DFT results

crystal & symmetry & system & functional & volume [Å³/atom] & experiment \\
\hline
Zn$_{4}$S$_{3}$Se & Pm & - & DFT (PBEsol) & 20.0 & - \\
Hf$_{3}$Zr$_{2}$S$_{10}$ & C2/m & -1% uniaxial strain along [010] & PET-OMat-S+D3(BJ) (machine-learned potential) & 21.5 & - \\
SrHfCu$_{10}$ & P6/mmm & +1.5% biaxial strain in the (10-10) plane & DFT (PBEsol) & 14.4 & - \\
KInS$_{2}$ & R$\bar{3}$m & -0.75% biaxial strain in the (0001) plane & DFT (PBEsol) & 23.3 & unstrained KInS2 (C2/c): volume = 27.91 Å³/atom (diffraction) \\
Au$_{2}$O$_{3}$ & Fdd2 & - & CHGNet 0.3.0 (machine-learned potential) & 14.2 & volume = 12.95 Å³/atom (diffraction) \\
zinc blende AlP & - & +0.75% biaxial strain in the (001) plane & RPBE & 21.4 & - \\
HfTi3N4 & Cmmm & - & PET-OMat-S (machine-learned potential) & 10.2 & - \\
TiSiC2 & P63mc & P3m1 order with 50% unlike pairs & PET-OMAD-S (machine-learned potential) & 11.6 & - \\
TlSnF$_{3}$ & Pm$\bar{3}$m & at 3 GPa & DFT (PBE) & 19.7 & - \\
Sb$_{2}$Se$_{2}$Te & R$\bar{3}$m & +1% biaxial strain in the (0001) plane & PBE+D3(BJ) & 28.1 & unstrained Sb2Se2Te (R3m): volume = 28.79 Å³/atom (diffraction) \\
half-Heusler ZrCoSb & - & - & SevenNet-0 (machine-learned potential) & 19.3 & - \\
tiemannite (HgSe) & - & - & DFT (PBEsol) & 29.0 & volume = 28.15 Å³/atom (diffraction) \\